r2SCAN meta-GGA gives HfNiRh2 in P4/mmm, #123 a magnetic moment per atom of 0.24 Bohr magnetons per atom.
r²SCAN+U predicts that K2PuO3 in C2/m, #12 has a magnetic moment per atom of 0.67 Bohr magnetons per atom.
In the lab, CeRh3B2 (P6/mmm) shows a saturation moment per atom of 0.06333 μB (4.2 K, magnetization). r2SCAN meta-GGA predicts that CeRh3B2 in P6/mmm, #191 has a magnetic moment per atom of 0.15 Bohr magnetons per atom.
r2SCAN meta-GGA predicts that GdCo2SiP in I4mm, #107 has a magnetic moment per atom of 1.67 Bohr magnetons per atom.
r2SCAN meta-GGA gives Y2ZrCo in Pnma, #62 a magnetic moment per atom of 0.08 Bohr magnetons per atom.
r2SCAN meta-GGA gives PbNpF6 in Fm-3m, #225 a magnetic moment per atom of 0.38 Bohr magnetons per atom.
r²SCAN+U gives SrBi3Fe3TiO12 in R3, #146 a magnetic moment per atom of 0.00 Bohr magnetons per atom.
r²SCAN+U gives xanthiosite (nickel arsenate) a magnetic moment per atom of 0.00 Bohr magnetons per atom.
r²SCAN+U+rVV10 predicts that MnFeCl4 in C2/m, #12 has a magnetic moment per atom of 0.17 Bohr magnetons per atom.
r²SCAN+U+rVV10 predicts that CsSrCo2Br8 in P-1, #2 has a magnetic moment per atom of 0.00 Bohr magnetons per atom.
r2SCAN meta-GGA gives La12In3Bi in P4/mmm, #123 a magnetic moment per atom of 0.21 Bohr magnetons per atom.
r²SCAN+U gives MoP4O12 in P-1 a magnetic moment per atom of 0.00 Bohr magnetons per atom.